Calculated properties

With DFT (r2SCAN), we obtain for Ga₂V₃TaC₂ in P3m1, trigonal a formation energy of -0.6 eV/atom.
With DFT (r2SCAN), we obtain for a Nd₂LiS₃(10-1) slab in C2/m, monoclinic a work function of 2.7 eV.
Calculations on Sr2CoSi2O7 in P-421m with HSE06, on the structure from r2SCAN+U yield an electronic permittivity of 2.80.
Calculations on Co6Si2B in P-62m with DFT (r2SCAN) yield a resistivity times mean free path of 21.6 10⁻¹⁶ Ω m², a resistivity times mean free path, along the best axis of 8.3 10⁻¹⁶ Ω m², a resistivity times mean free path, along the worst axis of 109.2 10⁻¹⁶ Ω m² and a spin polarisation of the current, negative for the minority spin of 0.00 %.
With r2SCAN+U, we obtain for K₂FeO₄ (potassium ferrate) in Pnma, orthorhombic a bulk modulus of 32 GPa.
Calculations on Pt₄Mo in Immm, orthorhombic with DFT (r2SCAN) yield a bulk modulus of 282 GPa.
With Boltzmann equation in r2SCAN, we obtain for LaCuOS (lanthanum copper oxysulfide) in P4/nmm, tetragonal a mean width of the phonons, as a share of their frequency, in r2SCAN at 300 K of 13.1 %.
Calculations on the (11-21) face of Hf (hafnium) in P6/mmm, hexagonal with DFT (r2SCAN) yield a work function of 3.5 eV. Experiment gives Hf (P63/mmc) a work function of 3.65 eV (polycrystal, preferred literature value).
With DFT (r2SCAN), we obtain for Rh₁₂Sr₂As₇ in P-6, hexagonal a volume of 16 Å³/atom.
With DFT (r2SCAN), we obtain for Cs₂ZrB₂O₆ in R-3m, rhombohedral a bulk modulus of 46 GPa.
With hybrid DFT (HSE06), we obtain for MgP₂O₆ (magnesium metaphosphate) in C2/c, monoclinic a calculated least direct gap of 7.89 eV.
With DFT (r2SCAN), we obtain for Fe₃Mn₂Ge in I4₁/amd, tetragonal a shear modulus of 65 GPa and a Young's modulus of 168 GPa.
With hybrid DFT (HSE06), we obtain for YAG (Y3Al5O12) in Ia-3d a calculated least direct gap of 6.26 eV and a calculated band gap with spin-orbit coupling of 6.24 eV. Measurements on Y3Al5O12 (Ia-3d) find a band gap of 8.0 eV and a band gap of 6.5 eV.
With hybrid DFT (HSE06), we obtain for Ti₂NdLiO₆ in Pmc2₁, orthorhombic (remark: 4f levels left out) a calculated least direct gap of 4.77 eV.
With hybrid DFT (HSE06), we obtain for MgCu₂GeTe₄ in I-42m, tetragonal (temperature: 600) a lattice thermal conductivity along c at 600 K by the Boltzmann equation in HSE06 of 2.16 W/(m K).
Calculations on MnPd2 in Pnma with r2SCAN, Reuss's bound at 300 K yield a Reuss bulk modulus at 300 K by r2SCAN of 144.4 GPa.
Calculations on InNaGeSe₄ in I-4, tetragonal with DFT (r2SCAN) yield a formation energy of -0.7 eV/atom.
With DFT (r2SCAN), we obtain for the (100) surface of TbOsB2 in Pnma a work function of 2.8 eV.
Calculations on Ca3La in P4/nmm with DFT (r2SCAN) (remark: the magnetic order is undecided) yield a largest atomic moment of 0.14 μB, a magnetisation of 0.01 T, a size of the spin polarisation at Fermi level of 7 % and a lead of parallel spins over the best other order of 4 meV per magnetic atom.
Calculations on Zr₃Ba₈Sb₄O₂₄ in P-3m1, trigonal with hybrid DFT (HSE06) yield a calculated least direct gap of 4.11 eV, a density of 6.59 g/cm³ and an energy above competing phases of 35 meV/atom.
With DFT (r2SCAN), we obtain for BaKBO₃ in C2/m, monoclinic a bulk modulus of 67 GPa.
Calculations on Pd₄NdAs₂ in P4₂/mnm, tetragonal with DFT (r2SCAN) yield a bulk modulus of 141 GPa.
Calculations on Ca3ZnO in Imma with DFT (r2SCAN) yield a volume of 22 Å³/atom.
With r2SCAN+rVV10, we obtain for half-Heusler PtHoSb (remark: 4f levels left out) a calculated band gap of 0.5 eV.